DFT results

Task: estimate the DFT-HSE06 result for MgSc2Te4 (#12).
Answer: calculated minimum direct band gap 1.53 eV, calculated fundamental gap including spin–orbit effects 0.80 eV, crystallographic density D_x 5.02 g/cm³ and E_compound − E_competing phases 27 meV per atom

Q: What does DFT-HSE06 give for AgHgSbSe2 (#11)?
A: The calculated minimum direct band gap is 0.74 eV and the calculated fundamental gap including spin–orbit effects is 0.34 eV.

As measured, SnO2 (cassiterite, P42/mnm) has a density of 6.95 g/cm³ (single crystal). As measured, SnO2 (rutile, P42/mnm) has a band gap of 3.6 eV (single crystal).
Q: What does DFT-HSE06 give for pyrite-type tin(IV) oxide?
A: The calculated minimum direct band gap is 2.79 eV, the crystallographic density D_x is 7.61 g/cm³ and the E_compound − E_competing phases is 115 meV per atom.

Task: estimate the DFT-HSE06 result for ordered Mg0.5Zn0.5Te0.5S0.5 (#160).
Answer: calculated minimum direct band gap 2.42 eV and calculated fundamental gap including spin–orbit effects 2.12 eV

Experiment gives Gd2MoO6 (C2/c) a band gap of 3.28 eV (powder, absorption edge from reflection spectrum).
Task: estimate the DFT-HSE06 result for Gd2MoO6 (#15).
Answer: calculated minimum direct band gap 3.41 eV

Q: What does DFT-HSE06 give for Ba2Bi2O5 (#14)?
A: The calculated minimum direct band gap is 3.00 eV and the calculated fundamental gap including spin–orbit effects is 2.81 eV.

In experiments on CuGaSnSe4 (tetragonal), the band gap is 1.42 eV.
Task: estimate the DFT-HSE06 result for CuGaSnSe4 (I-4).
Answer: calculated minimum direct band gap 1.41 eV and calculated fundamental gap including spin–orbit effects 1.31 eV

Q: What does DFT-HSE06 give for zinc titanium nitride (ZnTiN2) (#156)?
A: The calculated minimum direct band gap is 2.49 eV.

Q: What does DFT-HSE06 give for AgB3O5 (#33)?
A: The calculated minimum direct band gap is 4.11 eV.

Experimentally, Ba2Si5N8 (Pmn21) has an optical gap of 4.43 eV (at an unstated temperature, by diffuse reflection, on a powder) and a band gap of 4.43 eV (orthorhombic, powder, diffuse reflection spectroscopy).
Task: estimate the DFT-HSE06 result for Ba2Si5N8 (#31).
Answer: calculated minimum direct band gap 4.16 eV, calculated fundamental gap including spin–orbit effects 4.16 eV, crystallographic density D_x 4.65 g/cm³ and E_compound − E_competing phases -18 meV per atom

Task: estimate the DFT-HSE06 result for CuInGeS4 (#82).
Answer: calculated minimum direct band gap 2.44 eV

Task: estimate the DFT-HSE06 result for Ca3CoScO6 (#167).
Answer: calculated minimum direct band gap 4.66 eV